At the DFT (r2SCAN) level, BaFeO3 in P63mc shows an enthalpy of formation of -2.24 eV atom⁻¹.
At the DFT (r2SCAN) level, LaNiAs in I41md shows a net magnetization of 0.00 Bohr magnetons per atom.
According to DFT (r2SCAN), the Mn-Fe-Ir compound MnFeIr₄ in No. 123 has an enthalpy of formation of -0.19 eV atom⁻¹.
At the DFT (PBE) level, PtTl2 in I4/mcm shows a mass per unit volume of 14.28 g cm⁻³, an energy relative to competing phases of 13 meV per atom, an E_coh per atom of 3.24 eV atom⁻¹ and a Fermi-level density of states of 0.38 per eV per atom.
At the hybrid DFT (HSE06) level, WCl₆ (tungsten hexachloride) in No. 8 shows a computed min. direct gap of 2.17 eV.
According to DFT (PBE), cubic antiperovskite Ca₃PN has a net magnetization of 0.00 Bohr magnetons per atom.
According to DFT (r2SCAN), Ba₂ScPaO₆ (barium scandium protactinium oxide) in No. 225 has an energy cost of O₂ loss of 11.91 eV per molecule and a mass of O₂ liberated in step 1 per unit mass of starting material of 11.1 %.
According to r2SCAN+rVV10, K2CrTe2 in C2/m has a mass per unit volume of 3.61 g cm⁻³, an energy relative to competing phases of 47 meV per atom, an E_coh per atom of 2.99 eV atom⁻¹ and a Fermi-level density of states of 0.14 per eV per atom.
According to DFT (r2SCAN), Sr₂BeTeO₆ in No. 225 has a mass per unit volume of 5.99 g cm⁻³, an energy relative to competing phases of 151 meV per atom and an E_coh per atom of 4.98 eV atom⁻¹.
At the r2SCAN+rVV10 level, InTeI in No. 156 shows a mass per unit volume of 5.16 g cm⁻³, an energy relative to competing phases of 23 meV per atom and an E_coh per atom of 2.71 eV atom⁻¹. As measured, InTeI (monoclinic, P21/c) has a density of 5.07 g/cm³ (experimental density, not X-ray).
According to DFT (r2SCAN), KMn₃CuP₃ (potassium manganese copper phosphide) in No. 25 has a mass per unit volume of 3.94 g cm⁻³, an energy relative to competing phases of 32 meV per atom, an E_coh per atom of 3.61 eV atom⁻¹ and a Fermi-level density of states of 0.24 per eV per atom.
According to DFT (r2SCAN), Be₂ZnAs₂ (beryllium zinc arsenide) in No. 164 has a net magnetization of 0.00 Bohr magnetons per atom.
At the DFT (r2SCAN) level, serrabrancaite (MnPO₄·H₂O) shows a net magnetization of 0.00 Bohr magnetons per atom.
According to hybrid DFT (HSE06), ZrNCl in R-3m has a computed bandgap of 2.77 eV. Experiment gives ZrNCl (R-3m) a band gap of 3.0 eV.
At the DFT (r2SCAN) level, CaMnSi₂ (calcium manganese silicide) in No. 63 shows a maximum local moment m_max of 3.35 μB, a μ0M of 0.00 T, a spin polarization ratio at the Fermi energy (absolute value) of 0.0 % and a magnetic energy difference ΔE = E_other − EFM (lowest-energy other order) of -84 meV per magnetic atom.
According to G0W0@r2SCAN, AgMnO₂ (silver manganese oxide) in No. 12 (start: r²SCAN) has a G₀W₀(r²SCAN) bandgap of 1.72 eV, a smallest direct QP gap between same-spin bands from single-shot GW on r2SCAN of 1.86 eV, a spin splitting of the conduction band edge (r2SCAN+G0W0) of 0.00 eV and an exchange splitting of the valence band maximum from G₀W₀ on top of r²SCAN of 0.00 eV. When AgMnO2 (C2/m) is measured, the band gap is 1.43 eV (powder, indirect optical transition).
According to r2SCAN+rVV10, KAu₃Te₂ (potassium gold telluride) in No. 164 has a net magnetization of 0.00 Bohr magnetons per atom.
According to DFT (r2SCAN), GdPtAs (gadolinium platinum arsenide) in No. 194 has a bulk modulus B of 119 GPa.
At the DFT (r2SCAN) level, RbK₂ScF₆ (rubidium potassium scandium fluoride) in No. 225 shows a mass per unit volume of 2.75 g cm⁻³, an energy relative to competing phases of 101 meV per atom and an E_coh per atom of 4.63 eV atom⁻¹.
At the r2SCAN+rVV10 level, AgV₃Se₆ (silver vanadium selenide) in No. 162 (NSP calculation) shows a mass per unit volume of 5.98 g cm⁻³, an E_coh per atom of 4.08 eV atom⁻¹ and a Fermi-level density of states of 0.745 per eV per atom.
According to hybrid DFT (HSE06), Ba₂CoFeO₆ (barium cobalt iron oxide) in No. 166 has an Eg^HSE06 of 1.61 eV.
According to DFT (r2SCAN), Ba₂Zn₃As₂O₂ in No. 139 has a cell volume per atom of 19.2 Å³ per atom.
At the DFT (r2SCAN) level, CaGdCrO₄ (calcium gadolinium chromium oxide) in No. 39 shows a computed bandgap of 2.57 eV.
According to DFT (PBE), Rb₂CuMnCl₆ (rubidium copper manganese chloride) in No. 136 has an enthalpy of formation of -1.35 eV atom⁻¹.
At the DFT (r2SCAN) level, Cs2TlAlH6 in C2/m (no spin) shows an enthalpy of formation of -0.21 eV atom⁻¹.
At the r2SCAN+rVV10 level, Pd₂GeS₄ in No. 129 shows a mass per unit volume of 4.49 g cm⁻³ and an E_coh per atom of 3.91 eV atom⁻¹.
At the DFT (r2SCAN) level, VPN₃ in No. 15 (remark: the magnetic order is undecided) shows a maximum local moment m_max of 0.97 μB, a μ0M of 0.25 T, a spin polarization ratio at the Fermi energy (absolute value) of 100 % and a magnetic energy difference ΔE = E_other − EFM (lowest-energy other order) of 3 meV per magnetic atom.
According to r2SCAN+D4, ThNCl in P4/nmm has a computed bandgap of 2.78 eV. When ThNCl (P4/nmm) is measured, the band gap is 3.79 eV (UV-vis diffuse reflectance).
According to DFT (r2SCAN), the Ca-Rh-Zn compound CaRh₂Zn₃ in No. 191 has a mass per unit volume of 7.26 g cm⁻³, an E_coh per atom of 3.39 eV atom⁻¹ and a Fermi-level density of states of 0.34 per eV per atom.
According to DFT (r2SCAN), NaMnMoN₃ (sodium manganese molybdenum nitride) in No. 9 has a mass per unit volume of 4.27 g cm⁻³ and an E_coh per atom of 4.61 eV atom⁻¹.
At the a Pourbaix diagram (r2SCAN, with tabulated energies of ions and oxides) level, La2O2Te in I4/mmm (pH: 7) shows a thermodynamic driving force for aqueous decomposition at pH 7 and a potential of 1.23 V of 1.53 eV atom⁻¹, a fraction of non-O, non-H atoms dissolved or released as gas at pH 7 and 1.23 V of 0.0 % and a Pilling–Bedworth ratio for the O-containing solids formed at pH 7 and 1.23 V of 1.2.
According to DFT (r2SCAN), the Nb-Rh-Ir compound Nb₆RhIr in No. 200 has a cell volume per atom of 17.1 Å³ per atom.